First-principles data

Compound, Space group, Case, observed, Functional, Remark, Result
F8 Mg1 Sr1 Zn2 (100) surface, #65, 10.1 Å film, -, HSE06, -, calculated band gap E_g 5.92 eV
TiV, P4/nmm, -, -, HISS, -, calculated band gap E_g 0.00 eV
Fe1 In7 Se8, #156, close pair, -, r2SCAN+D3(BJ), -, unit cell dimension a 8.035 angstrom; c 16.73 angstrom; shortest Fe–Fe distance 2.625 angstrom
Al5 As1 P1 Sb3, #8, -, -, SCAN, -, directionally averaged hole effective mass (harmonic mean) 0.318 m_e
Ba2 La1 O6 Ru1, #148, -, "Ba2 La1 O6 Ru1 (P-1): ordered moment = 1.96 μB (powder, for Ru, neutron diffraction)", PBE0, not the ground state, calculated largest gap near E_F 3.030 eV; calculated E_LUMO − E_HOMO 3.030 eV; maximum spin magnetic moment on a single atom 1.911 μB
Nb1 Pt2 S3 Te3, #8, -, -, HSE06, -, calculated band gap E_g 0.00 eV
Ir3NiSi2, P-4m2, "As substituting for Si, 1 in 8", -, HSE06, -, density of states N(E) averaged over approximately E_F ± 0.4 eV 0.375 states/eV per atom
Bi2 Hg1 (101̄0) surface, #164, 15.6 Å film, -, rVV10, -, work function φ 4.33 eV